Calculated properties

At the r²SCAN level, GaNb2O8Sc (space group P2, No. 3) (1:1 superlattice) shows a volume per atom of 11.2 Å³ per atom.

At the PBEsol level, Au2Cr3V3 (space group R-3, No. 148) (2:2 superlattice) shows a volume per atom of 13.3 Å³ per atom.

At the HSE06 level, CoLa2RhSr2 (space group Amm2, No. 38) (1:1 superlattice) shows a volume per atom of 32.1 Å³ per atom.

According to PBEsol, Ni2S3Se3Te (space group P31m, No. 157) (1:1 superlattice) has a volume per atom of 18.1 Å³ per atom.

According to PBEsol, PtY3Zn2 (space group P4/mmm, No. 123) has a volume per atom of 21.3 Å³ per atom.

According to r²SCAN, BaCaMgSr (space group Pm, No. 6) (2:2 superlattice) has a volume per atom of 45.8 Å³ per atom.

Experiment gives GdNiSn (Pnma) a volume of 20.76 Å³/atom (diffraction). At the PET-OMat-S (machine-learned potential) level, GdNiSn (space group P63/mmc) shows a volume per atom of 21.2 Å³ per atom.

According to r²SCAN, Cu6InSn (space group P-6m2) (1 + 1 superlattice) has a volume per atom of 14.0 Å³ per atom.

According to PET-MAD-S 1.6 (machine-learned potential), LaLuV2O8 (space group P2/c) (2 + 2 superlattice) has a volume per atom of 13.9 Å³ per atom.

When Nb3Tl (Pm-3n) is measured, the volume is 18.58 Å³/atom (diffraction). At the r²SCAN level, Nb3Tl (space group Pm-3n, No. 223) shows a volume per atom of 18.9 Å³ per atom.

According to r²SCAN, Bi2CsPt2Rb3Sb2 (space group Amm2, No. 38) (1:1 superlattice) has a volume per atom of 38.1 Å³ per atom.

According to r2SCAN+D4, Mg3SSeTe2Zn (space group Pmm2, No. 25) (1:1 superlattice) has a volume per atom of 27.4 Å³ per atom.

At the r²SCAN level, Ag2Au2GeO4Sn (space group P-1, No. 2) (2:2 superlattice) shows a volume per atom of 16.6 Å³ per atom.

At the PET-OMat-S (machine-learned potential) level, Hf4Rh3Ru (space group Amm2, No. 38) shows a volume per atom of 17.7 Å³ per atom.

At the PBEsol level, Zr3CuAuIn (space group P4/mmm) (1 + 1 superlattice) shows a volume per atom of 18.9 Å³ per atom.

At the PBEsol level, AlPd2Sn (space group P21/c, No. 14) (2:2 superlattice) shows a volume per atom of 17.1 Å³ per atom.

Experiment gives PbS (Fm-3m) a volume of 25.91 Å³/atom (150 K, diffraction). At the r2SCANh level, B1 PbS shows a volume per atom of 26.6 Å³ per atom.

According to LDA, Nb6STe (space group Pm-3, No. 200) (1:1 superlattice) has a volume per atom of 16.8 Å³ per atom.

At the PET-OMat-S (machine-learned potential) level, antiperovskite NTi3Tl shows a volume per atom of 15.0 Å³ per atom.

At the HSE06 level, Cd2GeN4Si (space group I-4, No. 82) (3:3 superlattice) shows a volume per atom of 12.4 Å³ per atom.

According to PBEsol, Ag2AsMg2P (space group P4mm, No. 99) (1:1 superlattice) has a volume per atom of 18.0 Å³ per atom.

At the PET-OMAD-S (machine-learned potential) level, IrPbSn (space group P4/nmm, No. 129) (1:1 superlattice) shows a volume per atom of 22.6 Å³ per atom.

At the EAM (force field) level, AuCoCuNi2 (space group Pmn21, No. 31) (2:2 superlattice) shows a volume per atom of 12.4 Å³ per atom.

According to r²SCAN, InN2Ti6Tl (space group P4/mmm, No. 123) (2:2 superlattice) has a volume per atom of 14.7 Å³ per atom.

At the HSE06 level, CuMoTi (space group P4/nmm, No. 129) shows a volume per atom of 14.5 Å³ per atom.

When Nb3Si (Pm-3m) is measured, the volume is 18.79 Å³/atom (diffraction). According to TPSS, Nb3Si (space group Pmmn, No. 59) has a volume per atom of 16.6 Å³ per atom.

At the PBEsol level, CrNi6W (space group P4/mmm, No. 123) (1:1 superlattice) shows a volume per atom of 11.1 Å³ per atom.

At the MACE-MPA-0 (machine-learned potential) level, In2AlGaN3As (space group P3m1) (1 + 1 superlattice) shows a volume per atom of 16.1 Å³ per atom.

According to r²SCAN, CoGe3NiPdPt3Si3 (space group P1, No. 1) (2:2 superlattice) has a volume per atom of 14.2 Å³ per atom.

At the SevenNet-0 (machine-learned potential) level, AlGaTe2 (space group P4/mmm) (3 + 3 superlattice) shows a volume per atom of 27.5 Å³ per atom.

According to r²SCAN, Ag8Bi2InSb (space group P-4m2, No. 115) (2:2 superlattice) has a volume per atom of 21.2 Å³ per atom.

According to r²SCAN, CoFePt6 (space group Fm-3m, No. 225) (1:1 superlattice) has a volume per atom of 14.6 Å³ per atom.